## GeCSi6 (space group R3, No. 146)
DFT (r2SCAN) results
DOS near E_F (about ±0.4 eV): 0.113 states/eV per atom

## ScCl3 (space group R-3, No. 148), 2D slab, 1 layer
PET-MAD-S 1.6+D3(BJ) (machine-learned potential) results
energy of cleavage: 0.19 J m-2

## HfZrN2 (space group P4/mmm), (110) surface, 9.0 Å film
DFT-PBE results
DOS near E_F (about ±0.2 eV): 0.405 states/eV per atom

## Bi3SbTe6 (space group Pm, No. 6), 2D slab, 2 layers
hybrid DFT (HSE06) results
ionization potential: 5.13 eV

## WSSe (space group P-3m1, No. 164), 2D slab, 4 layers
HSE06@PBE results
theoretical electronic band gap: 1.30 eV
experiment: WSSe (P3m1): optical gap 1.89 eV (film, 1 layer, 4 K, reflectance contrast and photoluminescence)

## Pb2AlTaO6 (space group Fm-3m)
HSE06@PBE results
theoretical electronic band gap: 3.73 eV

## K6MgO4 (space group P63mc), neutral K-on-Mg antisite, 44-atom cell, from the pure elements
MACE-MPA-0 (machine-learned potential) results
defect formation enthalpy ΔH_f: 3.78 eV

## Cs2NiO2 (space group I4/mmm), (110) surface, 6.2 Å film
DFT-PBEsol results
ionization potential: 3.54 eV